Calculated properties

We ran PBEsol on FeCo2 (P-6m2) (remark: doubtful: the run may have ended in a false, metastable or unconverged electronic or spin state) and found that its volume is 10.3 Å³/atom.
When IrSi (F-43m) (at 12 GPa) is calculated with PBEsol, the volume is 17.4 Å³/atom. In experiments on IrSi (Pnma) at ambient pressure, the volume is 13.99 Å³/atom (diffraction).
We ran PET-OMat-S (machine-learned potential) on Hf6BSn2 (P-62m) and found that its volume is 20.2 Å³/atom.
We ran rVV10 on Mn2PBr (P3m1) and found that its volume is 22.4 Å³/atom.